Within r²SCAN, Mg2S3Zn [Fdd2] is found to have an enthalpy of formation of -1.41 eV atom⁻¹.

Li at an interstitial site in keutschite (AgAsCu2S4) was studied in r²SCAN, against HSE06's band edges, where its donor level below the CBM equals 0.23 eV and its deepest defect level measured from the nearest band edge equals 0.23 eV.

Within r²SCAN+rVV10, S4SbSc6 [Cmcm] is found to have an incompressibility of 95 GPa.

Within r²SCAN, the GeNi5Si (211) surface [P4/mmm] (ISPIN = 1) is found to have a WF of 4.74 eV.

CsDy2Ag3Te5 [Cmcm] was studied in r²SCAN+rVV10, where its calculated density equals 6.97 g/cm3 and its decomposition energy ΔEd (compound minus competing phases) equals -16 meV/atom.

Au17Sr2 [R-3m] was studied in r²SCAN+rVV10, where its magnetization M equals 0.00 μB per atom.

the Mo2O6Ta (110) surface [P4_2nm] was studied in r²SCAN+U (remark: with the H2O split), where its H2O adsorption energy at a metal or metalloid cation site equals -1.46 eV and its relative energy of adsorption ΔEad(H2O) − ΔEad(NH3) at a surface metal or metalloid ion equals 0.07 eV.

Experimentally, Mg3Nb6O11 (P-3m1) has a volume of 11.80 Å³/atom (diffraction). Mg3Nb6O11 [P-3m1] was studied in r²SCAN, where its V/N equals 11.8 A^3/atom.

BiKO6SrW [P4_2/nnm] was studied in r²SCAN, where its enthalpy of formation equals -2.27 eV atom⁻¹.

the CaGa2S4 (120) surface [P2_1/c] was studied in r²SCAN, where its specific surface energy equals 0.48 J m⁻².

BaNd2NiO5 [Immm] was studied in r²SCAN, with HSE06's ε∞, where its max. Gamma-point phonon frequency (incl. LO/TO splitting) equals 719 cm-1.

In2HfS3 [P21/m] was studied in r²SCAN, where its me* equals 0.36 m₀.

Within r²SCAN, Al10Ge2O19 [P1] is found to have a magnetization M of 0.00 μB per atom.

Bi4MgO9 [P2/c] was studied in r²SCAN, where its enthalpy of formation equals -1.30 eV atom⁻¹.

Au2SnO3 [P212121] was studied in HSE06, where its calculated bandgap equals 1.02 eV.

AsNiO3 [P1] was studied in HSE06, on the structure from r²SCAN+U, where its high-frequency dielectric constant equals 3.85.

the CuTa2 (312) surface [I4/mcm] was studied in r²SCAN, where its specific surface energy equals 2.73 J m⁻².

LiSc2Te3 [Immm] was studied in r²SCAN, where its magnetization M equals 0.00 μB per atom.

the B2CaKPt6 (10-11) surface [P6/mmm] was studied in r²SCAN+rVV10, where its specific surface energy equals 1.54 J m⁻².

PbMg3Ga8Sn4N16 [I-4m2] was studied in r²SCANh, where its V/N equals 12.9 A^3/atom.

Within r²SCAN, ludwigite-type BCu2GaO5 is found to have a magnetization M of 0.00 μB per atom.

Within r²SCAN, LiHf3N4 [Pm-3m] is found to have an incompressibility of 256 GPa.

Within GW (G0W0@HSE06), CaGeSr [Pnma] (start: HSE06) is found to have a calculated bandgap of 1.09 eV.

Within r²SCAN, Hf3C2Sb [P63/mmc] is found to have a surface energy of the easiest face's energetically favored termination at the upper limit of the C chemical potential of 0.13 J m⁻² and a work function of the most stable termination of the lowest-energy surface in the C-rich limit of 4.81 eV.